Simulation summary

Q: What does PBEsol+DMFT give for Mg4Mn3CdS4Te4 in Cm?
A: The calculated band gap is 2.35 eV.

Task: estimate the r²SCAN result for a (110)-oriented surface of TiMnFeAl in F-43m (film thickness 8.2 Å) (remark: doubtful: it includes the strain energy of another functional's geometry).
Answer: specific surface energy 1.94 J/m^2

Q: What does GGA-PBEsol give for RbVN2 in I-42d (remark: doubtful)?
A: The enthalpy of formation is -0.86 eV atom⁻¹.

Q: What does DD-RSH-CAM give for RbMg4P2As in P4/mmm?
A: The calculated largest energy gap near the Fermi level is 2.111 eV and the calculated highest occupied to lowest unoccupied eigenvalue gap is 2.111 eV.

Task: estimate the HSE result for the point defect Al_Si (site 4 of 7) in GeSi7C7Sn in P3m1 (substitution level 1/21).
Answer: ΔE_sub -1.71 eV

Q: What does HSE give for a neutral N vacancy (next to 2 Ga, 1 Mg and 1 Sn) in MgGaSnN3 in Cc (36-atom cell, from the pure elements) (remark: doubtful: it includes the strain energy of another functional's geometry)?
A: The defect formation energy is 3.10 eV.

Q: What does r²SCAN give for In4SbSe3 in I4/mmm?
A: The mean density of states in a window of roughly ±0.2 eV centred on EF is 0.352 states/eV per atom.

Task: estimate the SevenNet-l3i5 (machine-learned potential) result for Y7In2Se3 in C2/m.
Answer: θD from elastic constants 218.3 K

Q: What does HSE give for the (0001) surface of VIr3 in P63/mmc (8.6 Å film)?
A: The work function φ is 5.58 eV.

Q: What does r²SCAN give for a (111) surface slab of ordered W0.5Mo0.5 (around 7 angstroms thick, outermost tungsten swapped out for tantalum)?
A: The mean density of states in a window of roughly ±0.2 eV centred on EF is 0.627 states/eV per atom.

Task: estimate the HSE12s result for a (010)-oriented surface of PdAg4Sn in C2/m (film thickness 8.5 Å).
Answer: mean density of states in a window of roughly ±0.2 eV centred on EF 0.247 states/eV per atom

Q: What does r²SCAN give for In5GaPAs5 in Cm?
A: The average volume per atom is 27.0 Å^3/atom.

Q: What does optB88-vdW give for Nb9Pd25Ge2 in Immm (middle pair) (remark: doubtful: it includes the strain energy of another functional's geometry)?
A: The pair association energy (negative favors association) is 0.094 eV.

Q: What does GGA-PBEsol give for Ba2ZrMnO6 in Fm-3m (remark: not the ground state)?
A: The bulk elastic modulus is 174 GPa.

Q: What does GGA-PBEsol give for the point defect Sn_Sb in BaLaSb in I4/mmm (substitution level 1/10)?
A: The mean density of states in a window of roughly ±0.4 eV centred on EF is 1.085 states/eV per atom.

Q: What does DSH give for As substituting for Cu in CuBS2 in I-42d (10% As)?
A: The calculated largest energy gap near the Fermi level is 1.675 eV and the calculated highest occupied to lowest unoccupied eigenvalue gap is 1.675 eV.
Experiment gives CuBS2 (I-42d) an optical gap of 3.61 eV (at an unstated temperature, by diffuse reflectance, on a powder).

Q: What does r²SCAN give for the neutral point defect v_Cu (next to 4 Al, 7 Cu and 3 Ru) in Ru2Cu7Al3 in P3m1 (36 atoms per supercell, pure elements as reference)?
A: The defect formation energy is 0.45 eV.

Q: What does GGA-PBEsol give for a (11-20)-oriented surface of VNiGa in P-6m2 (film thickness 8.1 Å)?
A: The mean density of states in a window of roughly ±0.2 eV centred on EF is 1.196 states/eV per atom.

Q: What does r²SCAN give for the neutral point defect Va_Ti (site 2 of 2) in Ti3VO8 in Immm (36 atoms per supercell, pure elements as reference) (remark: doubtful: it includes the strain energy of another functional's geometry)?
A: The defect formation energy is 10.39 eV.

Task: estimate the r²SCAN result for a (010)-oriented surface of AuAlS2 in P2/c (film thickness 14.1 Å).
Answer: VBM depth below vacuum 5.48 eV

Task: estimate the GGA-PBEsol result for spinel ZnCr2Se4.
Answer: average volume per atom 20.2 Å^3/atom

Q: What does HSE12 give for a (101)-oriented surface of Sr4SnP in P4/mmm (film thickness 13.1 Å) (remark: doubtful: it includes the strain energy of another functional's geometry)?
A: The specific surface energy is 0.42 J/m^2.

Q: What does r2SCAN+SOC give for the point defect La_Ba in Ba2ScPd4Sb3 in C222 (substitution level 1/6) (remark: doubtful: it includes the strain energy of another functional's geometry)?
A: The ΔE_sub is -0.55 eV.

Q: What does PET-OMat-S (machine-learned potential) give for Ga4Al2PAs5 in R3?
A: The average volume per atom is 23.2 Å^3/atom.

Q: What does PET-OMat-S (machine-learned potential) give for a (010)-oriented surface of LaPdAuSn2 in P21/m (film thickness 6.9 Å)?
A: The specific surface energy is 0.79 J/m^2.

Task: estimate the PET-OMat-S (machine-learned potential) result for Zr2ScIr6Co3 in C2/m.
Answer: bulk elastic modulus 224 GPa

Task: estimate the r²SCAN result for a (010)-oriented surface of Sr2Ga2Ge in C2/m (film thickness 4.2 Å).
Answer: specific surface energy 0.74 J/m^2

Task: estimate the r²SCAN result for HgPb2Br4 in C2/m.
Answer: directional harmonic mean hole mass ⟨1/mh*⟩⁻¹ 0.475 mₑ

Task: estimate the r²SCAN result for FrTl2Cl3 in I4/mmm.
Answer: calculated largest energy gap near the Fermi level 3.557 eV and calculated highest occupied to lowest unoccupied eigenvalue gap 3.557 eV

Task: estimate the AM05 result for the point defect Sb_Se in Ag3TeSe3Br in R3m (substitution level 1/12).
Answer: cell spin magnetic moment 1 μB and largest single-site spin moment (m_max) 0.213 μB

Q: What does MACE-MPA-0 (machine-learned potential) give for ZrNi6Si6 in P6/mmm?
A: The Voigt–Reuss–Hill shear modulus is 107.5 GPa, the E_VRH is 269.5 GPa, the elastic constant C11 is 293.8 GPa, the elastic constant C12 is 105.2 GPa, the elastic constant C13 is 88.38 GPa and the elastic constant C33 is 535.7 GPa.

Task: estimate the r²SCAN result for the point defect Mn_Ni in Ti4NiCu in P4/mmm (substitution level 1/4).
Answer: a-axis length 2.958 angstrom, c-axis lattice parameter 10.17 angstrom, average distance from the dopant site to its 8 nearest neighbors 2.572 angstrom and change in average atomic volume -0.135 %